Crystal & Symmetry & System & Functional & Remark & Bulk modulus B [GPa] & measured \\
\hline
α-chromium & - & - & optB88-vdW & doubtful & 275 & bulk modulus = 160.1 GPa (293 K) \\
V₃NbSi₃Ge & Pm & - & PET-OMat-S (machine-learned potential) & - & 158 & - \\
rock salt tantalum carbide & Fm3̄m & - & LDA & - & 361 & bulk modulus = 283 GPa (rock salt, single crystal, from measured single-crystal elastic constants) \\
Ga₂Mg₄O₇ & P6₃/mmc & - & SevenNet-l3i5 (machine-learned potential) & - & 136 & - \\
Sn₄SeSTe₂ & P2/m & - & PBE & - & 46 & - \\
CoAgCu2 & R3m & - & EAM (force field) & - & 128 & - \\
Au & Fm-3m & - & PBEsol & - & 177 & bulk modulus = 165 GPa \\
fluorite-type lanthanum dihydride & - & - & optB88-vdW & - & 70 & bulk modulus = 66.7 GPa (at room temperature, by high-pressure x-ray diffraction) \\
calcium stannate (CaSnO₃) & Pm3̄m & on the lattice of PbSnO3 & PET-MAD-S 1.6 (machine-learned potential) & - & 132 & CaSnO3 (GdFeO3-type perovskite, Pnma): bulk modulus = 163 GPa (isothermal, from high-pressure compression) \\
TaCrC₂ & P4/mmm & - & PBEsol & - & 285 & - \\
AgCuAl & C2/m & - & EAM (force field) & doubtful: it relaxed to a cell whose proportions differ from the given one's by over 8% & 125 & - \\
MoTiCaO₆ & P312 & - & PET-MAD-S 1.6 (machine-learned potential) & - & 110 & - \\
Mg3Zn3S5Te & P3m1 & - & PET-OMAD-S (machine-learned potential) & - & 58 & - \\
tin selenide (SnSe) & P4₂/mmc & - & r²SCAN & - & 35 & SnSe (alpha-SnSe, GeS type, orthorhombic Pnma): bulk modulus = 31.1 GPa (synchrotron powder XRD in DAC) \\
Sn₂AgMg₂ & I4₁/amd & - & SevenNet-0 (machine-learned potential) & doubtful: it relaxed to a cell whose proportions differ from the given one's by over 8% & 43 & - \\
ordered AlAs₀.₅Sb₀.₅ & P4/mmm & on the lattice of Al2PSb & PBEsol & - & 95 & - \\